DFT results

orthorhombic CuZnAl2GeAs3S2 in #21 was studied in r2SCAN meta-GGA, where its cell volume per atom equals 20.8 Å^3/atom. tetragonal NiAg6Al2 in #139 was studied in r2SCAN meta-GGA, where its cell volume per atom equals 15.8 Å^3/atom. Within r2SCAN meta-GGA, hexagonal Tl2Sc6Sb3Te6 in #193 is found to have a cell volume per atom of 30.9 Å^3/atom. tetragonal K4Ba(CN2)2S in #139 was studied in r2SCAN meta-GGA, where its cell volume per atom equals 19.5 Å^3/atom. Within r²SCAN+U, triclinic Mn8PdSi15O40 in #2 is found to have a cell volume per atom of 9.9 Å^3/atom. Within r2SCAN meta-GGA, orthorhombic WIr2 in #63 is found to have a cell volume per atom of 14.6 Å^3/atom. rhombohedral Li4HgSn3F18 in #148 was studied in r²SCAN+rVV10, where its cell volume per atom equals 11.7 Å^3/atom. tetragonal CoPd2 in #139 was studied in r2SCAN meta-GGA, where its cell volume per atom equals 13.8 Å^3/atom. rhombohedral CaGa2Sb2 in #166 was studied in r2SCAN meta-GGA, where its cell volume per atom equals 27.9 Å^3/atom. Within r²SCAN+rVV10, tetragonal NaHfTa4Bi in #129 is found to have a cell volume per atom of 21.7 Å^3/atom. trigonal RbKHf6Ti9C12O6 in #149 was studied in r2SCAN meta-GGA, where its cell volume per atom equals 12.3 Å^3/atom. cubic ScTaRu2 in #225 was studied in r2SCAN meta-GGA, where its cell volume per atom equals 15.8 Å^3/atom. Within HSEsol, monoclinic Hg8Cd7PdO16 in #14 is found to have a cell volume per atom of 15.5 Å^3/atom. Within r2SCAN meta-GGA, monoclinic Cs6LiGa4NbS12 in #5 is found to have a cell volume per atom of 31.9 Å^3/atom. tetragonal Ba2SrLaRu2Nb2O12 in #134 was studied in r2SCAN meta-GGA, where its cell volume per atom equals 13.0 Å^3/atom. tetragonal CoNi7Pt13Cu4Au3 in #99 was studied in r2SCAN meta-GGA, where its cell volume per atom equals 13.8 Å^3/atom. Within HSE06 hybrid DFT, rhombohedral TlScO2 in #166 is found to have a cell volume per atom of 14.6 Å^3/atom. rhombohedral La2GeTe in #166 was studied in HSE06 hybrid DFT, where its cell volume per atom equals 32.7 Å^3/atom. K24Bi7AuCl48 in P-1 was studied in HSEsol, where its cell volume per atom equals 31.3 Å^3/atom. LTO La2NiO4 was studied in r²SCAN+U+rVV10, where its cell volume per atom equals 13.5 Å^3/atom. When La2NiO4 (Cmce) is measured, the volume is 13.39 Å³/atom (diffraction). rhombohedral UB6O12 in #148 was studied in r2SCAN meta-GGA, where its cell volume per atom equals 15.2 Å^3/atom. Ti2ZnSb3 in C2/m was studied in r2SCAN meta-GGA, where its cell volume per atom equals 21.8 Å^3/atom. Within r2SCAN meta-GGA, cubic Zn3W3O8 in #198 is found to have a cell volume per atom of 11.1 Å^3/atom. cubic Mg15ZnO16 in #229 was studied in r²SCAN+rVV10, where its cell volume per atom equals 9.3 Å^3/atom.